## ordered KAl0.5Ga0.5Te2 in I-42m, tetragonal
SevenNet-0 (machine-learned potential) results
Hill shear modulus: 7.71 GPa
Young's modulus E in the Hill approximation: 20.02 GPa
C11: 24.73 GPa
C12: 12.21 GPa
C13: 8.60 GPa
C33: 43.28 GPa

## Al2CO in R-3m
PET-OMAD-S+D3(BJ) (machine-learned potential) results
frequency of the lowest Γ-point optical mode (negative values denote imaginary frequencies): 146.7 cm^-1
average lattice thermal conductivity at 300 K: 19.22 W/m-K
κ_ph(300 K) perpendicular to the c axis: 20.50 W/m-K
κ_ph ∥ c at 300 K: 16.66 W/m-K
average κ_L at 300 K (isotopically pure): 19.24 W/m-K

## YLiTe2 in I41/amd, tetragonal
WC results
remark: doubtful: it includes the strain energy of another functional's geometry
E_form: -1.29 eV/atom

## ZnSiPSb in Cc, monoclinic
r²SCAN results
remark: without LO-TO splitting
maximum zone-center phonon frequency (no LO-TO splitting): 457 cm^-1

## NaSrBa2 in P4mm, tetragonal, on the lattice of Ba2SrCa
r²SCAN results
resistivity ρ at 300 K: 63.8 micro-ohm cm

## MgCsSbBr6 in P312, trigonal, at 3 GPa
r²SCAN+D3(BJ) results
remark: without LO-TO splitting
maximum zone-center phonon frequency (no LO-TO splitting): 273 cm^-1

## NbRh2Zn in Fmmm
GGA-PBEsol results
electronic density of states near the Fermi level (within about 0.4 eV): 0.395 states/eV per atom

## Al2Se5 in C2/m, monoclinic, -3% uniaxial strain along [010]
r²SCAN+D3(BJ) results
energy relative to the unstrained structure: 6.920 meV per atom
σ (uniaxial, tension positive): -3.023 GPa

## AlNiP in F-43m, cubic
GGA-PBEsol results
frequency of the lowest Γ-point optical mode (negative values denote imaginary frequencies): 262.1 cm^-1

## TiNb2Ga in P42/mmc
HSE results
atomic volume: 16.7 Å3/atom

## ordered Cd0.6Hg0.4Se in I-4m2, tetragonal, -2% uniaxial strain along [100]
HSE12 results
theoretical lowest direct bandgap: 0.933 eV
energy relative to the unstrained structure: 1.769 meV per atom
σ (uniaxial, tension positive): -0.971 GPa

## As2CuO4 in P4/ncc, tetragonal
r²SCAN results
remark: not the ground state
net magnetization: 0.14 μB per atom
measured: As2CuO4 (tetragonal trippkeite (schafarzikite type), P42/mbc): saturation moment per atom 0.15 μB (1.85 K, SQUID magnetization)